Calculated properties

| compound | space group | experiment | theory | result |
|---|---|---|---|---|
| O$_8$W$_2$Zr | P2$_1$3, no. 198 | a = 9.18 Å (cubic, 2 K, high-resolution powder diffraction) | DFT-PBEsol | a-axis lattice constant 9.204 angstrom |
| orthorhombic BF$_4$Na | - | volume 12.11 Å³/atom (diffraction) | DFT-r2SCAN | cell volume per atom 11.6 Å³ per atom |
| K$_2$S | Fm$\bar{3}$m, no. 225 | volume 33.65 Å³/atom (diffraction) | RPBE | cell volume per atom 36.9 Å³ per atom |
| Heusler Cu$_2$NiSn | - | volume 13.26 Å³/atom (diffraction) | PET-OMat (a learned potential that was trained on PBE), at its own relaxed structure and not DFT's | cell volume per atom 13.9 Å³ per atom |